| compound | symmetry | case | functional | result | measured |
|---|---|---|---|---|---|
| orthorhombic C₂N₂Se₃ | Pnma | under an applied pressure of 3 GPa | DFT-LDA | conduction-band effective mass 0.58 m₀ | - |
| tetragonal FeCu | P4/mmm | - | DFT-LDA | magnetic moment per atom 1.17 μB/atom | FeCu (alloy, Fm-3m): saturation moment per atom = 1.162 μB (0 K, saturation magnetization) |
| monoclinic Sc₃Te₂S₂ | C2/m | - | MACE-MPA-0 (machine-learned potential) | volume per atom 25.2 Å³ per atom | - |
| Mg2Co2Ge | P4/mbm | - | SevenNet-l3i5 (machine-learned potential) | lowest zone-centre optic mode frequency (negative when imaginary) 39.66 1/cm | - |
| TiNb4Pt3 | Cmmm | - | r2SCAN meta-GGA | volume per atom 16.5 Å³ per atom | - |
| tetragonal Ag₁₂NiIn₃ | P4/mmm | - | SevenNet-l3i5 (machine-learned potential) | lowest zone-centre optic mode frequency (negative when imaginary) 24.71 1/cm | - |
| tetragonal TiNiZn₅ | P4/mmm | under biaxial strain of +0.8% in the (001) plane | MS1 | calculated bandgap energy 0.00 eV | - |
| C5H6IN3O2 | P212121 | - | vdW-DF3-opt1 | calculated lowest direct bandgap 1.435 eV | optical gap = 2.53 eV (UV-Vis transmission cutoff) |
| orthorhombic ordered Sc₀.₂₅Ga₀.₅Al₀.₂₅N | Pmm2 | - | PBE0 | calculated bandgap energy 4.52 eV | - |
| orthorhombic Nb₂PtPd₃ | Pmm2 | under biaxial strain of +0.75% in the (100) plane | r2SCAN meta-GGA | calculated bandgap energy 0.00 eV | - |
| tetragonal TaFe₆Cd | P4/mmm | - | WC | density of states N(E) averaged over approximately E_F ± 0.2 eV 0.751 states/eV per atom; DOS spin polarization near E_F -52.47 %; highest spin moment of any atom 2.278 μ_B | - |
| tetragonal MgCu₂SiSe₄ | I4̄2m | - | OFR2 | volume per atom 21.5 Å³ per atom | MgCu2SiSe4 (Pmn21): volume = 21.98 Å³/atom (293 K, diffraction) |
| tetragonal Rb₂GeClBr₅ | I4mm | under biaxial strain of +1.6% in the (001) plane | HSE06 hybrid DFT | volume per atom 33.8 Å³ per atom | - |
| rhombohedral ScHI₂ | R3m | - | r2SCAN+D3(BJ) | formation energy per atom -1.33 eV per atom | - |
| Rb2AgCoCl6 | P-3m1 | - | HSE06 hybrid DFT | calculated bandgap energy 2.39 eV | - |
| trigonal Ba₃Mg₂Cu₂Bi₄ | P3̄m1 | - | PBE0 | volume per atom 32.3 Å³ per atom | - |